Task: estimate the PBEsol+D3(BJ) result for a (0001) slab of tellurium (Te) in P3_121 (4.0 Å thin film) (remark: doubtful: it includes the strain energy of another functional's geometry).
Answer: surface energy σ 0.64 J/m2

Task: estimate the HSE03 result for Mo8MgAl39 in C2.
Answer: average DOS within approximately ±0.4 eV of the Fermi level 0.160 states/eV per atom

Q: What does r2SCAN give for sulfur-site arsenic (As_{S}) (site 2 of 4) in RbIn5S8 in C2/m (12.5% As substitution)?
A: The length of lattice vector a is 19.76 angstrom, the lattice parameter b is 3.862 angstrom, the c-axis lattice parameter is 9.382 angstrom, the mean distance between the dopant and its 5 nearest neighbours is 2.975 angstrom and the ΔV_atom/V_atom is 4.324 %.

Q: What does r2SCAN give for a (010) slab of BaCu2Al in Pmmn (3.5 Å thin film)?
A: The work function φ is 3.61 eV.

Q: What does AM05 give for Co2Ni2InSnSb2 in Pmm2?
A: The computed VBM–CBM gap is 0.00 eV.

Q: What does MACE-MPA-0 (machine-learned potential) give for CoPt4Ni4 in I4/mmm?
A: The volume per atom is 13.3 A^3/atom.

Task: estimate the N12 result for Ba2ZnAsSb in P21/m.
Answer: hole effective mass (harmonic mean over directions) 0.163 m₀

Task: estimate the HSE06 result for a (100) slab of rubidium calcium chloride (RbCaCl3) in P4/mbm (11.1 Å thin film).
Answer: surface energy σ 0.25 J/m2

Task: estimate the BEEF-vdW result for a (110) slab of Rh8Cu in I4/mmm (11.3 Å thin film).
Answer: work function φ 5.30 eV

Task: estimate the r2SCAN result for arsenic-site aluminum (Al_{As}) (site 2 of 3) in La2Co3CuAs4 in P-4m2 (25% Al substitution).
Answer: length of lattice vector a 4.145 angstrom, c-axis lattice parameter 9.962 angstrom, mean distance between the dopant and its 4 nearest neighbours 2.401 angstrom and ΔV_atom/V_atom -0.456 %

Task: estimate the r2SCAN result for a neutral aluminum vacancy (V_{Al}) (6-fold site) in Ir2Cu3Al3 in P3m1 (32-atom supercell, referenced to the pure elements).
Answer: formation energy 2.25 eV

Q: What does r2SCAN give for a (100) slab of Y3Sc2InN6 in C2/m (15.0 Å thin film)?
A: The E_vac − E_CBM is 2.60 eV.

Task: estimate the HSE06 result for MgZnC2N4 in I212121.
Answer: volume per atom 13.8 A^3/atom

Q: What does rSCAN give for Mg2HfZrRh2Ga2 in P-4m2?
A: The RI at 193 nm is 1.264 and the Im(ñ) at 193 nm is 2.190.

Q: What does LDA give for Ca2HfO4 in Pbam (remark: doubtful: it includes the strain energy of another functional's geometry)?
A: The ΔHf is -3.70 eV/atom.

Q: What does DD-r²SCANH give for Ag substituting for Cu in YCuTe2 in P2/m (25% Ag)?
A: The computed max. energy gap near EF is 1.142 eV and the computed HOMO-LUMO energy gap ΔEHL is 1.142 eV.
Experiment gives undoped YCuTe2 (low-temperature trigonal, P-3m1) a band gap of 0.6 eV (ceramic).

Q: What does PET-MAD-S 1.6 (machine-learned potential) give for a (001) slab of La2AgAs in Cmcm (8.8 Å thin film)?
A: The surface energy σ is 0.67 J/m2.

Task: estimate the r2SCAN result for the (100) surface of MgAg2Cu in I4/mmm (6.0 Å film).
Answer: mean nearest-neighbour distance 2.741 angstrom, slab thickness d between the centres of the outermost atoms 4.183 angstrom and shortest interatomic distance 2.725 angstrom

Q: What does r²SCAN+SOC give for a neutral indium vacancy (V_{In}) (site 1 of 2) in Sr9In3O2 in P-3m1 (28-atom supercell, referenced to the pure elements)?
A: The formation energy is 2.11 eV.

Q: What does MACE-MPA-0 (machine-learned potential) give for bromine-site tellurium (Te_{Br}) (2-fold site) in potassium tribromide (KBr3) in R-3m (1 of 24 replaced)?
A: The substitutional energy is 0.75 eV.

Task: estimate the TM result for TiCo6Si6 in P-31m.
Answer: average DOS within approximately ±0.4 eV of the Fermi level 0.579 states/eV per atom, spin polarization near EF -4.08 % and largest atomic spin magnetic moment 0.378 Bohr magnetons

Q: What does PBEsol give for In10N2AsP3Sb4 in Pm?
A: The average DOS within approximately ±0.4 eV of the Fermi level is 0.127 states/eV per atom.

Task: estimate the rVV10 result for a neutral tellurium vacancy (V_{Te}) (site 4 of 4) in Hf2NbSe2Te4 in P3m1 (36-atom supercell, referenced to the pure elements).
Answer: formation energy 2.90 eV

Q: What does PBEsol give for YScCu2 in P4/mmm?
A: The computed VBM–CBM gap is 0.00 eV.

Task: estimate the r2SCAN result for the (11-20) surface of InGa3N2As2 in R3m (3.6 Å film).
Answer: E_vac − E_CBM 3.63 eV

Q: What does HSE06 give for a neutral fluorine vacancy (V_{F}) in CsHgBiF6 in P312 (supercell of 27 atoms)?
A: The average outward displacement of the defect's nearest neighbors is -0.075 angstrom and the maximum host-atom displacement is 0.963 angstrom.

Task: estimate the LDA result for silicon-site arsenic (As_{Si}) (10-fold site) in molybdenum disilicide (MoSi2) in Pnma (1 of 16 replaced).
Answer: substitutional energy 0.63 eV

Task: estimate the PBEsol result for Pd9Au2Ag in P4/mmm.
Answer: elastic constant C33 234.7 GPa, elastic constant C44 82.66 GPa and isotropic Poisson ratio (VRH) 0.364

Q: What does HSE06 give for a neutral palladium vacancy (V_{Pd}) in Pd3In in P6_3/mmc (supercell of 24 atoms)?
A: The average DOS within approximately ±0.4 eV of the Fermi level is 0.370 states/eV per atom.

Task: estimate the r2SCAN result for neutral carbon at an interstitial site (C_{i}) in Ag7Sn in Fm-3m (32-atom host supercell, Ag-rich regime).
Answer: formation energy 3.90 eV

Q: What does DD-RSH-CAM give for a neutral hafnium vacancy (V_{Hf}) (site 2 of 2) in Hf3ZrO8 in C2/m (supercell of 36 atoms)?
A: The computed HOMO-LUMO energy gap ΔEHL is 4.089 eV, the total spin moment per cell is 4 Bohr magnetons and the largest atomic spin magnetic moment is 0.891 Bohr magnetons.

Q: What does vdW-DF2 give for a (11-20) slab of Ru2NiCu5 in P3m1 (6.4 Å thin film)?
A: The computed VBM–CBM gap is 0.00 eV.